Computed values

formula, space group, case, functional, remark, result, measured
LaNi2PC, Cmcm, -, PET-MAD-S 1.6 (machine-learned potential), -, cell volume per atom 14.1 A^3/atom, -
ScMo2B6, P6/mmm, -, HSE06 hybrid DFT, -, DOS within ~0.2 eV of EF 0.358 states/eV per atom, -
Cu2CdSnSe3Te, No. 8, -0.5% (010) biaxial strain, DFT (PBEsol), without LO-TO splitting, highest phonon wavenumber at q = 0 (without LO–TO splitting) 219 cm-1, -
CaIn4Bi2, No. 12, -, WC, -, cell volume per atom 27.9 A^3/atom, -
Tl3VSeS3, R3m, -, DFT (PBEsol), -, formation enthalpy -0.57 eV/atom, -
Ta2NbRu6Pt3, No. 12, -, AM05, doubtful: it includes the strain energy of another functional's geometry, mixing energy relative to NbRu2Pt and TaRu2Pt in the P4/mmm structure 0.026 meV/atom, -
ordered Sc0.5Al0.5N, No. 141, -, DFT (PBEsol), -, cell volume per atom 9.9 A^3/atom, -
SnTeSe4, No. 12, -, PET-OMat-S+D3(BJ) (machine-learned potential), -, cell volume per atom 26.3 A^3/atom, -
Mg2CdZnTe4, No. 8, -0.75% axial strain in the [010] direction, DD-RSH-CAM, -, theoretical band-gap energy 2.73 eV, -
LiTiRhGe, No. 216, -, DFT (PBEsol), -, electron effective mass 0.78 m0, -
TaTi3CN3, No. 99, -, r2SCAN meta-GGA, -, "ρ 7.889 g cm⁻³; average nearest-neighbor distance 2.102 Å; a-axis lattice constant 3.047 Å; length of lattice vector c 8.584 Å; ⟨dNN⟩ (Ti site, 6-fold coordination) 2.149 Å", -
PtIn2, No. 140, -, vdW-DF-cx, -, cell volume per atom 20.3 A^3/atom, PtIn2 (Fm-3m): volume = 21.48 Å³/atom (diffraction)
Nb3CN2, No. 38, -, DFT (PBEsol), -, bulk modulus B0 291 GPa, -
K3Ag2AuCl6, No. 12, -, r2SCAN meta-GGA, -, max. Γ phonon freq. (computed cell) 336.8 cm-1, -
HfZrTiTe6, R3, -, SCAN+rVV10, -, cell volume per atom 29.6 A^3/atom, -
SrCaMgPAs, Cmc21, at 1 GPa, DD-PBE0, -, theoretical direct band gap 2.037 eV, -
BaCuP, No. 194, -, HSE06 hybrid DFT, -, lowest optical phonon frequency at Γ (imaginary shown as negative) 71.24 cm-1, -
SnGePb6, P3m1, -, AM05, -, DOS within ~0.2 eV of EF 0.296 states/eV per atom, -
MgMn2Se2Te, No. 44, -, TM, not the ground state, orientationally averaged effective hole mass (harmonic average) 0.311 m0; maximum spin magnetic moment on a single atom 4.394 μ_B, -
Mg2LaNbO6, No. 146, -, optB86b-vdW, doubtful, electron effective mass 2.71 m0, -
Nb2CrMn, No. 225, lattice fixed to that of Nb2CrRu, r²SCAN+rVV10, -, DOS within ~0.2 eV of EF 0.555 states/eV per atom; DOS spin polarization near EF -63.37 %; maximum spin magnetic moment on a single atom 1.053 μ_B, -
nickel perrhenate (NiRe2O8), No. 164, "under biaxial strain of +3% in the (0001) plane, other dimensions fixed", rVV10, -, maximum spin magnetic moment on a single atom 1.646 μ_B; strain energy 10.68 meV/atom; half-trace of the in-plane stress tensor (compression negative) 3.407 GPa, -
Zr8FeNiCo2, No. 89, -, PET-OMat-S (machine-learned potential), -, formation enthalpy -0.25 eV/atom, -
LiYCu4, F-43m, -, DFT (PBEsol), -, VRH Poisson's ratio 0.353; aggregate compressional wave velocity VP 4.606 km/s; polycrystalline shear wave velocity 2.197 km/s; θD from the mean sound velocity 301.4 K, -